C8H10Cl3PTi (P-1): theory against experiment

Volume: expt.: 12.17 Å³/atom (218 K, diffraction) | calculated: r2SCAN+rVV10 11.66 Å³/atom